DFT results

Measurements on BaTiO3 (R3m) find a bulk modulus of 124 GPa (rhombohedral perovskite, 175 K, high-pressure neutron powder diffraction). According to PET-OMAD-S (machine-learned potential), rhombohedral BaTiO3 has a bulk elastic modulus of 114 GPa.
According to r2SCAN, LiBiGe2O6 (space group P4/mmm) (under 6 GPa pressure) has an atomic volume of 10 Å3/atom.
At the EAM (force field) level, TiFe2Pd (space group P4mm) (remark: doubtful: it relaxed to a cell whose proportions differ from the given one's by over 8%) shows an atomic volume of 14 Å3/atom.
At the LDA+U level, CuF2 (space group Pbca) (+0.5% uniaxial deformation along [100]) shows a calculated minimum vertical band gap of 2.700 eV.
At the vdW-DF2 level, Co3Ag (space group P-6m2) shows a calculated bandgap energy of 0.0 eV.
At the r2SCAN level, CsRbIn2Cl6 (space group F-43m) shows a density ρ of 3.326 g/cm³, an average nearest-neighbor distance of 2.845 Å, a unit cell dimension a of 10.97 Å and a mean In-site bond distance (CN = 6) of 2.742 Å.
According to MACE-MPA-0 (machine-learned potential), HfNbGe2O8 (space group I-4m2) (remark: without LO-TO splitting) has a top zone-centre optical mode of 832 1/cm.
At the PET-OMAD-S (machine-learned potential) level, Ga2AlBAs4 (space group P3m1) shows an E_f of -0.1 eV/atom.